In the lab, LaCo2P2 (I4/mmm) shows a saturation moment per atom of 0.156 μB (tetragonal, magnetic measurement). PBE predicts that ThCr2Si2-type LaCo2P2 has a magnetic moment of 0.2 μB per atom.
AM05 predicts that cubic MgYAuPb [F-43m] (+2% biaxial strain in the (001) plane) has a volume of 23 Å³ per atom.
PBEsol predicts that orthorhombic Li12Mn4SO11 [Amm2] (+2% biaxial strain in the (010) plane) (remark: not the ground state; doubtful: the k-mesh, or the interpolation on it, may be too coarse) has a magnetic moment of 0.6 μB per atom.
PBE gives tetragonal TiNbRu2 [P4/mmm] (+1.2% shear strain between [110] and [001]) a density of states within about 0.2 eV of the Fermi level of 0.806 states/eV per atom, a mean Fermi velocity of 3.270 10⁵ m/s, an energy relative to the unstrained cell of 0.567 meV/atom and a shear stress of 1.025 GPa.
In the lab, Ga0.5In0.5As (alloy, F-43m) shows a band gap of 0.81 eV. LDA gives InGaAs2 [Pmn21] a calculated band gap of 0.0 eV.
PET-OMat-S (machine-learned potential) predicts that rhombohedral ordered Cd0.5Mg0.5S0.5Se0.5 [R3m] has a lowest optical phonon at the zone centre (negative if imaginary) of 56.14 cm⁻¹.
PBEsol gives hexagonal Nb3Se4 [P63/m] a density of states within about 0.4 eV of the Fermi level of 0.419 states/eV per atom, a shear modulus (Hill average) of 50.33 GPa, a Young's modulus (Hill average) of 126.1 GPa, an elastic constant C11 of 125.5 GPa, an elastic constant C12 of 40.77 GPa and an elastic constant C13 of 71.16 GPa.
PBEsol predicts that monoclinic ordered Ta0.5Nb0.5N [C2/m] (-3% biaxial strain in the (001) plane) has a density of states within about 0.2 eV of the Fermi level of 0.178 states/eV per atom, an energy relative to the unstrained cell of 46.20 meV/atom and a mean in-plane stress, positive in tension of -24.30 GPa.
AM05 gives cubic Ca3Pb [Pm-3m] (+1.6% uniaxial strain along [001]) a mean Fermi velocity of 2.473 10⁵ m/s.
In the lab, BiTeCl (P63mc) shows a band gap of 0.77 eV (an absorption edge that doping may raise slightly, at 5 K, by infrared transmission, on thin flakes). HSEsol gives hexagonal BiTeCl [P63mc] a calculated band gap of 1.7 eV.
rigid-ion Morse (force field) gives cassiterite (SnO2) (+3% biaxial strain in the (001) plane, other dimensions held) a lowest optical phonon at the zone centre (negative if imaginary) of 163.5 cm⁻¹.
Tersoff (force field) gives monoclinic ordered Si0.5Ge0.5 [Pm] a volume of 21 Å³ per atom.